r²SCAN predicts that Na3BaAcO4 (space group P1) has a calculated min. direct gap of 2.97 eV.
As measured, CdI2 (P-3m1) has a band gap of 3.48 eV (an indirect gap, at 77 K, by optical absorption, on a single crystal). evGW0 predicts that 2H-CdI2 (space group P-3m1) has a calculated band gap of 3.9 eV.
r²SCAN gives MgGa2S4 (space group I-4) a ρ of 3.12 g cm⁻³, a formation energy ΔE_cp relative to the most competing phases of 6 meV/atom and a cohesive energy per atom of 3.82 eV per atom.
r²SCAN predicts that the (111) surface of NiPtGe (space group P4/nmm) (no spin) has a surface energy σ of 1.2 J/m^2.
r2SCAN+rVV10 predicts that the (001) face of LaOBr (space group P4/nmm) has an ionization potential of 7.4 eV.
r2SCAN+D4 gives ThTeI2 (space group C2/m) a calculated band gap of 1.3 eV.
r²SCAN gives TcAlGe (space group C2/c) a ρ of 7.71 g cm⁻³ and a cohesive energy per atom of 4.95 eV per atom.
r²SCAN gives Sm2O3 (space group R-3c) (remark: 4f moments left out) a net spin moment of 0.0 μB per atom.
r²SCAN gives Sc2RhGa (space group Fm-3m) a volume of 18 A^3/atom.
VASP (PBEsol with hybrid band edges) predicts that GaSb, doped with 10^19.8 cm⁻³ Zn, grown at 695 °C with anion share 0.9 has a log10 p (cm^-3) of 19.80, an acceptor level E_A of 0.0107 eV and a thermodynamic supersaturation of -0.381 eV.
r2SCAN+rVV10 gives InTiSBr5 (space group P2/m) a net spin moment of 0.0 μB per atom.
r²SCAN gives PtZnSn (space group F-43m) a net spin moment of 0.0 μB per atom.